Computed values

## BeGeAsP (space group Cc, #9)
DFT (r2SCAN) results
mass density: 4.18 g/cc
energy above the convex hull of competing phases: 3 meV per atom
cohesion energy: 3.77 eV/atom

## CuNbO3 (space group C2/m, #12), neutral vacant oxygen site (Va_O)
DFT (r2SCAN) results
vacancy-induced change in total magnetic moment: 0.00 μB

## Fe2MnGe (space group Fm-3m), (110) surface
DFT (r2SCAN) results
non-dissociative NH3 adsorption energy with the r2SCAN functional: -0.92 eV

## TiV2N (space group C2221)
DFT (r2SCAN) results
modulus of rigidity (G): 101 GPa
Young's modulus: 260 GPa

## Pd8Si2P (space group C2/m, #12)
DFT (r2SCAN) results
E_f: -0.58 eV/atom

## Ca2GaSi (space group Amm2, #38)
DFT (r2SCAN) results
cell volume per atom: 25.0 Å^3/atom

## BaTa2Nb2O6 (space group P4/mmm, #123)
DFT (r2SCAN) results
cell volume per atom: 13.0 Å^3/atom

## YAgTe2 (space group R-3m, #166)
hybrid DFT (HSE06) results
theoretical Eg: 1.52 eV

## thionyl fluoride (space group P21/c, #14)
r²SCAN+rVV10 results
cell volume per atom: 14.9 Å^3/atom

## Ca3Bi2Te6 (space group R-3m, #166)
vdW-DF-cx results
total magnetic moment per atom: 0.00 μB per atom

## VSe2I2 (space group C2/m, #12)
r²SCAN+rVV10 results
bulk modulus K: 20 GPa

## Gd3Al5O12 (space group Ia-3d)
DFT (r2SCAN) results
remark: the magnetic order is undecided
maximum atomic magnetic moment μ_max: 6.87 μB
saturation magnetization: 0.00 T
magnetic energy difference ΔE = E_other − EFM (lowest-energy other order): -1 meV per magnetic atom

## Zr6CN (space group P-31c, #163)
DFT-LDA results
modulus of rigidity (G): 59 GPa
Young's modulus: 156 GPa

## Hf48PN15 (space group R-3, #148), no spin
DFT (r2SCAN) results
mass density: 13.01 g/cc
cohesion energy: 6.94 eV/atom
Fermi-level density of states: 0.57 per eV per atom

## Th2S3-type titanium(III) oxide (space group Pnma, #62)
DFT (r2SCAN) results
E_f: -3.18 eV/atom
observed: Ti2O3 (R-3c): formation enthalpy -3.153 eV/atom (298 K, Kubaschewski thermochemical tables)

## kyawthuite (BiSbO4) (space group C2/c), (100) surface
DFT (r2SCAN) results
E_surf: 0.74 J m⁻²